Calculated properties

MoWTe4 [P-6m2, #187] by GW (G₀W₀@LDA) → calculated band-gap energy 1.08 eV
monoclinic Li2SO4 by r2SCAN meta-GGA → calculated band-gap energy 6.74 eV
HfZrCr3N5 [Imm2], on the lattice of HfZrTi3N5 by rSCAN → calculated band-gap energy 0.00 eV
TaYO4 [Imm2, #44] by HSE06 hybrid DFT → calculated band-gap energy 5.95 eV; vs expt.: TaYO4 (P2/c): band gap 5.1 eV (powder, absorption edge and luminescence excitation)
GaIn2ScN4 [P3m1, #156], pressurized to 7.5 GPa by HSE06 hybrid DFT → calculated band-gap energy 2.03 eV
CeCsO2 [P4/mmm, #123], +2% strain along the [001] axis, no transverse cell relaxation by DFT-LDA → calculated band-gap energy 0.00 eV
Al3Hf3C5 [P6_3/mmc, #194], biaxial ε_∥ = +2%, (0001) plane by DFT (PBEsol) → calculated band-gap energy 0.00 eV
Tl2TeCl6 [Fm-3m, #225], +2% strain along the [001] axis, no transverse cell relaxation by PBE0@PBE → calculated band-gap energy 3.70 eV
FeCrNa2F6 [C2/m, #12], biaxial ε_∥ = -2%, (001) plane by DFT (PBE) → calculated band-gap energy 0.00 eV
NbW2VS8 [Pmm2, #25], +2% strain along the [100] axis, no transverse cell relaxation by PBE+D3(BJ) → calculated band-gap energy 0.00 eV
In2V4BO [P-3m1, #164] by AM05 → calculated band-gap energy 0.00 eV
Ga2TeSe [R3m, #160], biaxial ε_∥ = +1%, (0001) plane by HSE06@PBE → calculated band-gap energy 0.30 eV; vs expt.: GaTe0.5Se0.5 (alloy, monoclinic, C2/m): band gap 1.8 eV (nanostructure, photoluminescence)